Simulation summary

Q: What does MACE-MPA-0 (machine-learned potential) give for Cu<sub>2</sub>PtCo (space group Pmmm, orthorhombic)?
A: The bulk modulus is 168 GPa.

Task: estimate the GFN1-xTB (tight binding) result for WVTi<sub>3</sub>C<sub>5</sub> (space group R3m, rhombohedral).
Answer: bulk modulus 273 GPa

Q: What does SevenNet-l3i5 (machine-learned potential) give for NbTi<sub>2</sub>CP<sub>2</sub> (space group P3m1, trigonal)?
A: The bulk modulus is 163 GPa.

Task: estimate the DFT (LDA) result for In2BSb3 (space group I-4m2).
Answer: bulk modulus 58 GPa

Task: estimate the DFT (PBE) result for ordered Sn<sub>0.5</sub>Si<sub>0.5</sub>O<sub>2</sub> (space group P-3m1, trigonal).
Answer: bulk modulus 98 GPa

Task: estimate the MACE-MPA-0 (machine-learned potential) result for Cu<sub>4</sub>SiP<sub>10</sub> (space group R3m, rhombohedral).
Answer: bulk modulus 76 GPa

In experiments on InSe (R3m), the bulk modulus is 35 GPa (3-layer polytype, ultrasonic measurement).
Q: What does DFT (LDA) give for gamma-InSe (space group R3m)?
A: The bulk modulus is 37 GPa.

Q: What does DFT (PBEsol) give for PtRb<sub>2</sub>H<sub>6</sub> (space group Fm-3m, cubic)?
A: The bulk modulus is 16 GPa.

Q: What does DFT (PBEsol) give for ordered AlP<sub>0.25</sub>As<sub>0.75</sub> (space group Pmm2, orthorhombic) (in the unit cell of Ga<sub>4</sub>PAs<sub>3</sub>)?
A: The bulk modulus is 80 GPa.

Q: What does PET-OMat-S (machine-learned potential) give for PbHfCs<sub>4</sub>Cl<sub>12</sub> (space group R-3m, rhombohedral)?
A: The bulk modulus is 7 GPa.

Task: estimate the DFT (LDA) result for Mg2SSe (space group P3m1).
Answer: bulk modulus 54 GPa

Q: What does PET-OMAD-S (machine-learned potential) give for ordered Sn<sub>0.375</sub>Si<sub>0.625</sub> (space group P-43m, cubic)?
A: The bulk modulus is 64 GPa.

When Mo (Im-3m) is measured, the bulk modulus is 263 GPa (bcc, polycrystal).
Q: What does DFT (PBEsol) give for body-centered cubic molybdenum?
A: The bulk modulus is 278 GPa.

Q: What does DFT (LDA) give for CaAgAs (space group P63/mmc)?
A: The bulk modulus is 68 GPa.

Task: estimate the DFT (r2SCAN) result for GaPO4 (space group I-4).
Answer: bulk modulus 26 GPa

Task: estimate the SevenNet-l3i5 (machine-learned potential) result for MgHfO3 (space group Cm).
Answer: bulk modulus 164 GPa